DFT results

Q: What does HISS give for trigonal Al<sub>2</sub>Au<sub>3</sub>PdZr<sub>2</sub> (space group P3m1)?
A: The volume is 18.0 Å3/atom.

Task: estimate the DFT (PBEsol) result for tetragonal CdCsNaSe<sub>2</sub> (space group I-4m2) (remark: without LO-TO splitting).
Answer: highest optical phonon frequency at Γ 242 1/cm

Task: estimate the LAK result for tetragonal Br<sub>2</sub>HK (space group I4/mcm).
Answer: volume 26.9 Å3/atom

Task: estimate the DFT (LDA) result for tetragonal CuPd<sub>5</sub> (space group P4/mmm).
Answer: electronic density of states near the Fermi level (within about 0.2 eV) 1.777 states/eV per atom

Q: What does r2SCAN+D3(BJ)-ATM give for hexagonal FrLuO<sub>2</sub> (space group P6<sub>3</sub>/mmc) (remark: without LO-TO splitting)?
A: The highest optical phonon frequency at Γ is 476 1/cm.

Q: What does hybrid DFT (HSE06) give for MgCd2Hg2Se5 (space group I-4m2) (-1.2% uniaxial strain along [110])?
A: The lowest optical phonon frequency at Γ (imaginary shown as negative) is 22.74 1/cm.

Q: What does r2SCAN+D3(BJ) give for trigonal As<sub>2</sub>H<sub>2</sub>O<sub>6</sub>Ti (space group P-3)?
A: The low-frequency dielectric constant is 12.9.

Q: What does DFT (LDA) give for rhombohedral I<sub>2</sub>Sr (space group R-3m)?
A: The volume is 42.1 Å3/atom.
Experimentally, I2Sr (Pbca) has a volume of 41.45 Å³/atom (diffraction).

Task: estimate the DFT (LDA) result for trigonal Cr<sub>2</sub>MoN<sub>4</sub>V (space group P3m1) (remark: doubtful: it includes the strain energy of another functional's geometry).
Answer: E<sub>f</sub> -1.02 eV/atom

Q: What does hybrid DFT (HSE06) give for HfZrV10 (space group C2/m) (-0.8% biaxial strain in the (001) plane)?
A: The volume is 14.6 Å3/atom.

Q: What does DFT (r2SCAN) give for monoclinic CaP<sub>2</sub> (space group P2<sub>1</sub>/m)?
A: The calculated energy gap is 0.00 eV.

Q: What does vdW-DF2 give for rhombohedral AlS (space group R-3m) (remark: without LO-TO splitting)?
A: The highest optical phonon frequency at Γ is 473 1/cm.

Task: estimate the MS1 result for tetragonal O<sub>8</sub>Si<sub>2</sub>TiZr (space group I-4m2).
Answer: enthalpy of mixing ΔH<sub>mix</sub> from the I41/amd end members ZrSiO<sub>4</sub> and TiSiO<sub>4</sub> 20.59 meV/atom

Task: estimate the DFT (PBEsol) result for Pt2Cu3 (space group R-3m).
Answer: cell parameter a 2.677 Å, unit cell dimension c 31.57 Å, ρ<sub>calc</sub> 14.77 g/cc and avg. NN distance r<sub>NN</sub> 2.577 Å

Q: What does PET-OMat-S (machine-learned potential) give for orthorhombic AlGeMn (space group Pnma) (remark: without LO-TO splitting)?
A: The highest optical phonon frequency at Γ is 414 1/cm.

Q: What does r2SCAN+SOC give for WTiN (space group P2/m) (on the lattice of WMoN)?
A: The calculated energy gap is 0.00 eV.

Q: What does DFT (r2SCAN) give for tetragonal CuTl<sub>5</sub>Y (space group P4/mmm)?
A: The ρ<sub>calc</sub> is 11.04 g/cc, the avg. NN distance r<sub>NN</sub> is 2.986 Å, the cell parameter a is 4.783 Å, the unit cell dimension c is 7.723 Å and the mean radius of the first coordination shell around the thallium site is 3.262 Å.

Task: estimate the HSE12s result for orthorhombic V<sub>3</sub>Zn (space group Cmmm) (remark: without LO-TO splitting).
Answer: highest optical phonon frequency at Γ 244 1/cm

Q: What does AM05 give for monoclinic Al<sub>3</sub>Bi<sub>3</sub>Cd<sub>2</sub>Te<sub>3</sub>Zn (space group Cm) (remark: doubtful: it includes the strain energy of another functional's geometry)?
A: The enthalpy of mixing ΔH<sub>mix</sub> from the R3m end members CdAlBiTe and ZnAlBiTe is -0.727 meV/atom.

Task: estimate the rVV10 result for tetragonal BiI<sub>2</sub>O<sub>2</sub>Sc (space group P4mm).
Answer: E<sub>f</sub> -1.98 eV/atom

Task: estimate the DFT (PBEsol) result for MgMn2Au2Sn (space group Imm2) (remark: not the ground state).
Answer: net spin moment 1.27 μB per atom

Task: estimate the MACE-MPA-0 (machine-learned potential) result for Zr4Cr (space group R-3m).
Answer: lowest optical phonon frequency at Γ (imaginary shown as negative) 85.28 1/cm

Q: What does DFT (r2SCAN) give for monoclinic Br<sub>4</sub>HfI<sub>2</sub>Rb<sub>2</sub> (space group C2/m) (-2.4% uniaxial strain along [010])?
A: The longest I–X distance (X = first-shell neighbor) is 2.876 Å and the ⟨ε<sub>⊥</sub>⟩ is 0.636 %.

Task: estimate the OFR2 result for B3 BeTe.
Answer: calculated energy gap 2.14 eV
Measurements on it find a band gap of 2.7 eV (zincblende).

Q: What does hybrid DFT (HSE06) give for CaSnN2 (space group I-42d) (remark: without LO-TO splitting)?
A: The highest optical phonon frequency at Γ is 687 1/cm.

Q: What does DFT (r2SCAN) give for Cs2ThBr3Cl2I (space group #42)?
A: The average high-frequency dielectric constant is 2.905 and the static refractive index n(0) averaged over directions is 1.704.

Task: estimate the OFR2 result for B4P2AsSb (space group R3m) (at 12 GPa).
Answer: volume 12.8 Å3/atom

Q: What does PET-OMat-S (machine-learned potential) give for tetragonal ordered Zr<sub>0.5</sub>Ti<sub>0.5</sub>Fe (space group P4/mmm) (remark: without LO-TO splitting)?
A: The highest optical phonon frequency at Γ is 327 1/cm.

Q: What does PET-MAD-S 1.6 (machine-learned potential) give for Ti2MoAlN2 (space group Imm2) (at 8 GPa)?
A: The lowest optical phonon frequency at Γ (imaginary shown as negative) is 187.1 1/cm.

Q: What does hybrid DFT (HSE06) give for TiNbN2 (space group Pmm2)?
A: The calculated energy gap is 0.00 eV.

Task: estimate the mBEEF result for tetragonal ordered Mg<sub>0.5</sub>Zn<sub>0.5</sub>Se (space group P-4m2).
Answer: calculated energy gap 2.66 eV

Q: What does WC give for tetragonal Mn<sub>2</sub>Ta (space group I4/mmm)?
A: The volume is 13.0 Å3/atom.
Experimentally, Mn2Ta (P63/mmc) has a volume of 13.26 Å³/atom (diffraction).